We ran PBEsol, harmonic on K₄OCl₂ (I4/mmm, #139) and found that its lowest optical phonon at Γ (negative if imaginary) by PBEsol is -11 cm⁻¹, its highest phonon at Γ without the LO shift by PBEsol is 294 cm⁻¹, its lowest phonon among the waves that double the cell (negative if imaginary) by PBEsol is -48 cm⁻¹, its most imaginary phonon (negative, or 0 if there is none) by PBEsol is -48 cm⁻¹ and its top of the phonon spectrum by PBEsol is 350 cm⁻¹.
When HgPtS₂ (C2/m, #12) is calculated with r²SCAN+rVV10, the net moment is 0.00 μB/atom.
When Bi6O4S5 (I4/mmm) is calculated with r²SCAN+rVV10, the energy of formation is -0.89 eV/atom.
We ran r²SCAN, of the electrons alone, at long wavelengths on Na₂Si₂O₅ (Ccc2, #37) and found that its birefringence is 0.006 and its refractive index is 1.498. In the lab, Na2Si2O5 (orthorhombic, Pbcn) shows a refractive index of 1.51 (at 589 nm, higher of two listed indices).
We ran rev-vdW-DF2 on Cs₂CuInCl₆ (R3m, #160) and found that its computed band gap is 0.89 eV.
When SrCu₂As₂ (P4/nmm, #129) is calculated with r²SCAN, the volume is 18.6 Å³/atom.
When ZrTi₂O₆ (I4̄2d, #122) is calculated with r²SCAN, the density is 4.65 g/cm³, the energy above competing phases is 49 meV/atom and the cohesive energy is 6.98 eV/atom. In experiments on ZrTi2O6 (srilankite, Pbcn), the density is 4.77 g/cm³.
When BiAlO₃ (P4mm, #99) is calculated with PBEsol, the volume is 11.7 Å³/atom.
When Ca₂ReH₆ (Fm3̄m, #225) is calculated with r²SCAN, the energy of formation is -0.47 eV/atom.
When Pr₂O₃ (P4̄m2, #115) is calculated with r²SCAN, the volume is 18.4 Å³/atom. Experiment gives Pr2O3 (P321) a volume of 15.40 Å³/atom (diffraction).
We ran r²SCAN on ReGaSi (P4/nmm) and found that its volume is 13.6 Å³/atom.
When beta-V₂O₅ is calculated with r²SCAN, the density is 3.71 g/cm³, the energy above competing phases is 24 meV/atom and the cohesive energy is 5.81 eV/atom. Experiment gives V2O5 (Pmmn) a density of 3.4 g/cm³ (given as relative density) and a cohesive energy of 5.68 eV per atom (atomization enthalpy at 298 K, from measured heats, thermochemical cycle).
When AgAlSe₂ (P4̄m2, #115) is calculated with r²SCAN, the computed band gap is 1.31 eV. When AgAlSe2 (I-42d) is measured, the band gap is 2.55 eV.
When Lu₃MgPd₄ (Im3̄m, #229) is calculated with r²SCAN, the mean absorption of a small sphere in water from 700 to 1350 nm is 3.0 μm² per μm³ and the mean absorption of a small sphere in water from 400 to 700 nm is 38.8 μm² per μm³.
We ran r²SCAN, from the optical spectrum on Ba3N4 (C2) (wavelength: 633, thickness: 10) and found that its plasma energy of the free electrons is 3.54 eV.
We ran r²SCAN+D4 on LiH₂PO₂ (C2/m, #12) and found that its mean electron mass is 1.00 m_e.